Simulation summary

AlAgSiO$_{4}$ in I$\bar{4}$ was studied in DD-RSH-CAM, where its theoretical energy band gap equals 6.5 eV.
Within PBEsol, In$_{2}$Cd$_{4}$ZnS$_{8}$ in I$\bar{4}$m2 is found to have a ΔE$_{f}$ of -0.6 eV/atom.
Within r2SCAN, PbHf$_{2}$C MAX phase is found to have a density of 13.33 g/cm3, an average distance from each atom to its closest neighbor of 2.495 Å, a unit-cell parameter a of 3.370 Å, a c of 14.59 Å and an average of the 12 shortest interatomic distances from the Pb site of 3.251 Å. As measured, PbHf2C (P63/mmc) has a = 3.358 Å (powder).
Within r2SCAN, ZnLiKSe$_{2}$ in I$\bar{4}$m2 (remark: doubtful) is found to have an orientationally averaged effective hole mass (harmonic average) of 0.940 m0.
TlRuIrSc$_{3}$ in I4/mmm was studied in r2SCAN+SOC, where its ΔE$_{f}$ equals -0.8 eV/atom.
Pt$_{3}$PdMg$_{4}$Ca$_{2}$ in Amm2 was studied in PET-OMat-S (machine-learned potential), where its cell volume per atom equals 21 Å3/atom.
Nb$_{2}$TiSi$_{6}$ in C222 was studied in PET-MAD-S 1.6 (machine-learned potential), where its lowest Γ-point phonon frequency excluding acoustic modes (imaginary reported as negative) equals 171.1 cm⁻¹.
Within r2SCAN, α-GaAgO$_{2}$ in R$\bar{3}$m (uniaxial strain ∥ [1$\bar{1}$00]: +1.5%) is found to have a strain-induced change in total energy of 1.715 meV atom⁻¹ and a tension-positive uniaxial stress of 3.195 GPa.
Within HSE06, Ni$_{2}$Rh$_{3}$TiHf$_{2}$B in Amm2 is found to have a cell volume per atom of 14 Å3/atom.
Within mBEEF, GaTi$_{6}$As$_{2}$ in P$\bar{6}$2m is found to have a near-Fermi-level density of states (DOS, window half-width ≈ 0.2 eV) of 0.406 states/eV per atom.
ordered NbW$_{0.5}$Mo$_{4.5}$ in Immm was studied in HSE06, where its near-Fermi-level density of states (DOS, window half-width ≈ 0.4 eV) equals 0.427 states/eV per atom and its highest Gamma-point phonon wavenumber of the calculated cell equals 284.1 cm⁻¹.
Within HSE06, Al$_{2}$AgO$_{3}$Br in Cm (remark: doubtful) is found to have an orientationally averaged effective hole mass (harmonic average) of 0.611 m0.
Na2HfWO6 in R-3 was studied in PBEsol (remark: doubtful: two programs disagree under PBEsol), where its lowest Γ-point phonon frequency excluding acoustic modes (imaginary reported as negative) equals 22.81 cm⁻¹.
Within PET-OMAD-S (machine-learned potential), In2GaAs2Sb in P1 is found to have a highest Gamma-point phonon wavenumber of the calculated cell of 239.7 cm⁻¹.
HgBa$_{2}$S$_{2}$Br$_{2}$ in C2/m was studied in HISS+SOC, where its theoretical energy band gap equals 4.6 eV.
CoCaPH in R$\bar{3}$m was studied in PBEsol, where its bulk modulus B$_{0}$ equals 93 GPa.
Within GFN1-xTB (tight binding), ordered Sn$_{0.5}$Ge$_{0.25}$Si$_{0.25}$ in R3m is found to have a lowest Γ-point phonon frequency excluding acoustic modes (imaginary reported as negative) of 27.25 cm⁻¹.
CsMgBr3 (cesium magnesium bromide) in P63/mmc, No. 194 was studied in PET-OMat-S (machine-learned potential), where its cell volume per atom equals 35 Å3/atom.
Within r2SCAN+D3(BJ), Ag$_{2}$TeI$_{6}$ in P$\bar{3}$1m is found to have a cell volume per atom of 36 Å3/atom.
Within PBEsol, RhAgIr$_{2}$Ba$_{2}$B$_{4}$ in C222 is found to have a ΔE$_{f}$ of -0.2 eV/atom.
ZrYB$_{4}$ in P6/mmm was studied in PBEsol, where its near-Fermi-level density of states (DOS, window half-width ≈ 0.2 eV) equals 0.236 states/eV per atom, its G$_{VRH}$ equals 202.3 GPa, its modulus of elasticity (Hill average) equals 458.3 GPa, its single-crystal elastic constant C11 equals 489.6 GPa, its single-crystal elastic constant C12 equals 45.74 GPa and its single-crystal elastic constant C13 equals 102.7 GPa.
Within r2SCAN-L, PtPd2Li in P4/mmm is found to have a ΔE$_{f}$ of -0.3 eV/atom.
TiTeH$_{2}$ in R$\bar{3}$m was studied in TM (remark: doubtful: it includes the strain energy of another functional's geometry), where its ΔE$_{f}$ equals -0.5 eV/atom.
CdNaAs in F$\bar{4}$3m was studied in HSE06, where its ΔE$_{f}$ equals -0.4 eV/atom.
Within SevenNet-0 (machine-learned potential), Al$_{2}$In$_{3}$P$_{2}$Sb$_{3}$ in R3m (+3% biaxial strain parallel to (0001), zero out-of-plane strain) is found to have a lowest Γ-point phonon frequency excluding acoustic modes (imaginary reported as negative) of 28.01 cm⁻¹.
Within PBEsol, CdNa$_{2}$Cl$_{4}$ in Cmmm (lattice fixed to that of Na$_{2}$CdBr$_{4}$) (remark: without LO-TO splitting) is found to have a highest Γ-point phonon frequency of 204 cm⁻¹.
SrSbAs in P3m1 (lattice fixed to that of BaSbAs) was studied in AM05 (remark: doubtful), where its average Fermi velocity equals 5.675 10⁵ m/s.
LiSrN in I4mm was studied in PBEsol, where its ΔE$_{f}$ equals -0.1 eV/atom.
Within PBEsol+D3(BJ), Al$_{2}$Ga$_{2}$N$_{3}$Sb in Cmm2 is found to have a near-Fermi-level density of states (DOS, window half-width ≈ 0.2 eV) of 0.323 states/eV per atom.
Within PBEsol, NiAs-type MgSe in P63/mmc is found to have a theoretical minimum direct band gap of 2.354 eV. In experiments on MgSe (zinc blende, F-43m), the band gap is 4.05 eV (300 K).
Within PET-OMAD-S (machine-learned potential), V4NbC4 in I4/m is found to have a bulk modulus B$_{0}$ of 250 GPa.
Within PBEsol, NbHfTa$_{2}$C$_{2}$ in P$\bar{1}$ is found to have a near-Fermi-level density of states (DOS, window half-width ≈ 0.4 eV) of 0.422 states/eV per atom, a G$_{VRH}$ of 95.68 GPa, a modulus of elasticity (Hill average) of 251.4 GPa, a highest Gamma-point phonon wavenumber of the calculated cell of 687.6 cm⁻¹, a ΔH$_{mix}$ relative to TaNbC (C2/m) and TaHfC (C2/m) of -4.697 meV atom⁻¹ and a ν (Hill average) of 0.314.